First-principles data

Crystal, Symmetry, Case, Method, Remark, Cell volume per atom [A^3/atom], measured
trigonal As2 Bi4 Se3, P3̄m1, -, rev-vdW-DF2, -, 28.2, -
tetragonal ordered Mg₀.₅Cd₀.₅S, P4/mmm, -, MACE-MPA-0 (machine-learned potential), -, 19.5, -
InAl3P2SbAs, Cm, +2% biaxial strain in the (100) plane, DFT-HSE06, -, 25.0, -
β-PbO, -, -1.6% [001] uniaxial strain, PET-OMAD-S+D3(BJ) (machine-learned potential), -, 17.6, unstrained PbO (Pbcm): volume 19.22 Å³/atom (diffraction)
α-WB, I41/amd, +3% uniaxial strain along [100], CHGNet 0.3.0 (machine-learned potential), -, 10.6, unstrained WB (I41/amd): volume 10.27 Å³/atom (diffraction)
CdGa4Se7, C2/c, -, MACE-MPA-0 (machine-learned potential), -, 27.6, -
tetragonal Cd1 Mg1 Se4 Zn2, I4̄2m, -, BEEF-vdW, -, 26.4, -
tetradymite-type Sb2SeTe2, R-3m, -3% biaxial strain in the (11-20) plane, SCAN+rVV10, -, 29.4, "unstrained Sb2SeTe2 (R-3m): volume 30.32 Å³/atom (302 K, diffraction)"
monoclinic Hg1 K2 Se2, C2/m, -, DFT-HSE06, -, 38.9, -
monoclinic Cu1 In1 O1, P2₁/m, pressure: 1.5 GPa, DFT-r2SCAN, -, 16.5, -
orthorhombic As1 C1 Nb3, Cmcm, -, PET-OMAD-S (machine-learned potential), -, 14.5, -
Pb4CdS3Se2, R3m, -0.75% biaxial strain in the (11-20) plane, DFT-PBEsol, -, 25.2, -
tetragonal Si4 Ta1 W1, P4/nmm, -, DFT-PBEsol, -, 13.9, -
orthorhombic Bi1 Cu2 O2 Se2 Y1, Cmm2, ordered Cmm2 structure, DFT-HSE06, -, 16.8, -
monoclinic Ca1 Nb2 O6, C2/m, -, DFT-PBEsol, -, 13.6, Ca1 Nb2 O6 (Pbcn): volume 12.41 Å³/atom (diffraction)
CoNiSi2, P21, -, DFT-PBEsol, -, 10.8, -
Nb3TaRu4, P4/mmm, -, DFT-r2SCAN, -, 15.9, -
A15 Nb₃Al, Pm3̄n, -, DFT (LDA), -, 16.7, -
orthorhombic Bi1 F3, Cmcm, -, optB88-vdW, -, 13.7, "Bi1 F3 (Fm-3m): volume 12.09 Å³/atom (295 K, diffraction)"
orthorhombic Ge1 O2, Pbca, -, DFT-r2SCAN, -, 9.7, Ge1 O2 (P42/mnm): volume 9.26 Å³/atom (diffraction)
TiAl3-type VPt₃, -, -, DFT-r2SCAN, -, 14.8, volume 14.36 Å³/atom (diffraction)
monoclinic C₇H₈N₄Te, P2₁, pressure: 3 GPa, r2SCAN+D3(BJ), doubtful: the cell isn't fully relaxed, 9.0, -
orthorhombic Cl1 Ho1 S1, Pmmn, -, rev-vdW-DF2, -, 26.2, -
orthorhombic C2 Cu1 N3, Pnma, pressure: 8 GPa, DFT-PBEsol, -, 10.3, -